Calculated properties

formula	symmetry	method	mean atomic volume [Å³/atom]	experimental value
BaTi2Nb2O6	#123	r2SCAN+U	12.6	-
RbKAuI	#160	r2SCAN+rVV10	41.8	-
UCrB4	#55	r²SCAN	9.8	-
Na4CrRh3S8	#166	r²SCAN	17.7	-
Sc5CS4	#139	r²SCAN	16.9	-
GaAm2SbO7	#74	r²SCAN	12.7	-
Ba4MgAu	#2	r²SCAN	46.5	-
iron tetraphosphide (FeP4)	#15	r²SCAN	14.5	FeP4 (C2221): volume 14.13 Å³/atom (diffraction)
PdTi3Te6	#148	r²SCAN	25.4	-
Zr4AlGeC2	#187	r²SCAN	17.0	-
AuGaS2	#7	r²SCAN	22.2	-
Ba2Ni5Sn4	#12	r²SCAN	22.4	-
Ca3Ag2Sn	#164	r²SCAN	26.0	-
BiCu2O2(AsO4)	Pnma	r2SCAN+U	12.4	-
VRuRhZn	#216	r²SCAN	13.2	-
CrNi7As2Te2	#139	r²SCAN	15.3	-
SrLa2Y	#160	r²SCAN	40.8	-
RbTlCr2O8	P-3	r²SCAN	16.4	-
BaAg6Zn2	P4/mmm	r²SCAN	20.7	-
Eu2MgNbO6	#14	r²SCAN	12.3	-
ZrAgAl	#74	r²SCAN	18.3	-
CaLaPH2	#63	r²SCAN	17.8	-
ZnC8O4F4·4H2O	P-1	r2SCAN+rVV10	9.2	volume 10.02 Å³/atom (293 K, diffraction)
Cr3SeI7	#156	r2SCAN+U+rVV10	31.5	-
Sc2NiPt2Cu	#72	r²SCAN	16.3	-
KPbTiCl6	#9	r2SCAN+U+rVV10	25.8	-
RaAsS3	P21/c	r2SCAN+rVV10	28.4	-
La8AuGa2	#12	r²SCAN	31.3	-
ZnNi2O4	#8	r2SCAN+U	9.9	-
TiRhCuSn	F-43m	r²SCAN	15.3	-
CuAu6Al3	#11	r²SCAN	17.3	-
RbErSeS	#160	r2SCAN+rVV10	27.8	-